crystal; space group; case; experiment; theory; remark; result
HfZr2SiS8; Pmm2; in the unit cell of HfZr2TiS8; -; DFT (PBEsol); -; density of states within about 0.4 eV of the Fermi energy 0.335 states/eV per atom
orthorhombic MnCoSi; Pnma; -; ordered moment = 2.6 μB (for Mn, 4.2 K, neutron diffraction); LDA (VWN); -; "density of states within about 0.4 eV of the Fermi energy 0.781 states/eV per atom; spin polarization around the Fermi energy -18.25 %; maximum site-projected spin moment 2.769 μB"
Mo3ReS6Se2; P3m1; +1.5% equibiaxial strain in (0001); -; GFN1-xTB (tight binding); doubtful: it relaxed to a cell whose proportions differ from the given one's by over 8%; "density of states within about 0.4 eV of the Fermi energy 0.251 states/eV per atom; strain energy per atom 4.349 meV per atom; avg. in-plane stress (+ = tension) 2.564 GPa"
Al2NAs; Cm; -; -; WC; -; density of states within about 0.4 eV of the Fermi energy 0.046 states/eV per atom
Mo4S5SeTe2; P3m1; pressurized to 1 GPa; -; PBE+D3(BJ); doubtful; density of states within about 0.4 eV of the Fermi energy 0.116 states/eV per atom
Ti4Hf4CN7; Amm2; -; -; DFT (PBE); -; density of states within about 0.4 eV of the Fermi energy 0.334 states/eV per atom
intermetallic Au2AgInSn4; Pmn2_1; pressurized to 0.5 GPa; -; DFT (PBE); -; density of states within about 0.4 eV of the Fermi energy 0.436 states/eV per atom
Hf3Zr2TiN6; Cm; -; -; RPBE; -; density of states within about 0.4 eV of the Fermi energy 0.346 states/eV per atom
intermetallic Hf4AgZnAl6; C2/m; [010], [100] shear strain component = +1.5%; -; PW91; -; density of states within about 0.4 eV of the Fermi energy 0.563 states/eV per atom
WSTe; Pm; ε = -3% along [010], all other strain components zero; -; r2SCAN+D3(BJ); -; "density of states within about 0.4 eV of the Fermi energy 0.256 states/eV per atom; strain energy per atom 11.07 meV per atom; σ (uniaxial, tension positive) -5.301 GPa"
Li2Fe3TeO8; P6_3mc; +0.75% equibiaxial strain in (0001); -; DFT (PBE); doubtful; density of states within about 0.4 eV of the Fermi energy 0.500 states/eV per atom
titanium vanadium oxide TiVO4; I-4m2; initial space group: Pmn21; -; vdW-DF-C09; -; "density of states within about 0.4 eV of the Fermi energy 0.436 states/eV per atom; spin polarization around the Fermi energy 79.82 %; maximum site-projected spin moment 0.795 μB"
spinel Ni3O4; -; [001], [110] shear strain component = +1.2%; -; DFT (PBEsol); -; "density of states within about 0.4 eV of the Fermi energy 0.632 states/eV per atom; strain energy per atom 0.275 meV per atom; τ_shear 0.795 GPa"
W2GeSi3; Pm; ε_[001] = +3%, uniaxial; -; DFT (r2SCAN); -; "density of states within about 0.4 eV of the Fermi energy 0.129 states/eV per atom; strain energy per atom 16.28 meV per atom; σ (uniaxial, tension positive) 12.15 GPa"
zirconium hafnium nitride Zr4Hf3N7; C2/m; +3% (001) biaxial strain, out-of-plane dimension fixed; -; DFT (PBEsol); -; "density of states within about 0.4 eV of the Fermi energy 0.315 states/eV per atom; strain energy per atom 38.83 meV per atom; avg. in-plane stress (+ = tension) 16.91 GPa"
NbW3S7Se; Cm; +2% uniaxial strain along [100]; -; vdW-DF2; -; density of states within about 0.4 eV of the Fermi energy 0.240 states/eV per atom
Hf3Ta3BC5; Cm; -1.6% equibiaxial strain in (001); -; DFT (PBEsol); -; "density of states within about 0.4 eV of the Fermi energy 0.268 states/eV per atom; strain energy per atom 11.55 meV per atom; avg. in-plane stress (+ = tension) -10.23 GPa"
TaW3S6Te2; P3m1; ε_[1-100] = -0.75%, uniaxial; -; PBE+D3(BJ); -; "density of states within about 0.4 eV of the Fermi energy 0.233 states/eV per atom; strain energy per atom 0.308 meV per atom; σ (uniaxial, tension positive) -0.952 GPa"
Mg2Cu2SiGeO8; Imm2; -; -; DFT (PBEsol); -; "density of states within about 0.4 eV of the Fermi energy 0.312 states/eV per atom; spin polarization around the Fermi energy -75.33 %; maximum site-projected spin moment 0.599 μB"
Nb2Sn2S5Se3; Cm; -; -; DFT (LDA); doubtful: the average over energy may be far from the value at the Fermi level itself, and can even change the other way; density of states within about 0.4 eV of the Fermi energy 0.375 states/eV per atom
intermetallic Th3Tl5; Cmcm; -; -; DFT (r2SCAN); -; density of states within about 0.4 eV of the Fermi energy 0.553 states/eV per atom
intermetallic Ru4Ir3; P3m1; pressurized to 12 GPa; -; WC; -; density of states within about 0.4 eV of the Fermi energy 0.830 states/eV per atom
hafnium zirconium niobium oxide HfZrNb2O8; Cm; -; -; DFT (r2SCAN); doubtful; density of states within about 0.4 eV of the Fermi energy 0.510 states/eV per atom
lutetium iron oxide LuFe2O4; C2/m; -2% equibiaxial strain in (001); -; DFT (PBE); doubtful; density of states within about 0.4 eV of the Fermi energy 0.521 states/eV per atom
Ta2WC3; C2/m; -; -; r2SCAN+SOC; -; density of states within about 0.4 eV of the Fermi energy 0.347 states/eV per atom
WTi3O8; C2/m; +0.75% biaxial strain in the (010) plane; -; DFT (LDA); -; "density of states within about 0.4 eV of the Fermi energy 0.465 states/eV per atom; maximum site-projected spin moment 0.000 μB"
ruthenium nickel silicide RuNi4Si10; R-3m; -; -; revPBE; -; density of states within about 0.4 eV of the Fermi energy 0.299 states/eV per atom
intermetallic Co10Pd5Ni; Pm; -; -; RPBE; -; "density of states within about 0.4 eV of the Fermi energy 0.949 states/eV per atom; spin polarization around the Fermi energy -69.05 %; maximum site-projected spin moment 1.845 μB"
intermetallic VZr; Pm-3m; ε_[001] = +1.2%, uniaxial; -; DFT (PBE); -; "density of states within about 0.4 eV of the Fermi energy 1.131 states/eV per atom; maximum site-projected spin moment 2.661 μB"
Pt2S2SeTe; Cm; -; -; PBE+D3(BJ); -; density of states within about 0.4 eV of the Fermi energy 0.250 states/eV per atom
silver selenide Ag2Se; Cmce; -; -; DFT (PBEsol); -; "density of states within about 0.4 eV of the Fermi energy 0.111 states/eV per atom; ΔE relative to Cmcm 8.51 meV per atom"
hafnium titanium vanadium oxide HfTi2VO8; Pmmm; -; -; DFT (PBE); -; "density of states within about 0.4 eV of the Fermi energy 0.218 states/eV per atom; spin polarization around the Fermi energy 95.88 %; maximum site-projected spin moment 1.139 μB"